Simulation summary

compound & space group & case & method & remark & theoretical band gap [eV] & experimental value \\
\hline
Na$_{2}$Ti$_{3}$O$_{7}$ & P2$_{1}$/m & - & HSE06 hybrid DFT & - & 4.83 & optical gap 3.7 eV (pristine, undoped, UV-vis diffuse reflectance) \\
BaCaTi$_{2}$O$_{6}$ & Amm2 & - & G0W0 with spin-orbit coupling & - & 4.08 & - \\
grumiplucite (Bi$_{2}$HgS$_{4}$) & - & - & DD-RSH-CAM with spin-orbit coupling & - & 1.43 & band gap 1.41 eV (powder, diffuse reflectance) \\
Ho$_{2}$MgTiO$_{6}$ & P2$_{1}$/c & - & HSE06 hybrid DFT & 4f levels left out & 5.07 & - \\
TbP$_{5}$ & P2$_{1}$/m & - & HSE06 hybrid DFT & 4f levels left out & 0.63 & - \\
Pb$_{2}$Y$_{2}$O$_{7}$ & Fd$\bar{3}$m & - & G0W0 with spin-orbit coupling & - & 2.48 & - \\
MgCd$_{3}$Te$_{4}$ & P$\bar{4}$3m & start: r²SCAN & GW (G0W0@r2SCAN) & - & 2.38 & - \\
MgHg$_{3}$Se$_{4}$ & P$\bar{4}$3m & - & HSE06 hybrid DFT & - & 0.76 & - \\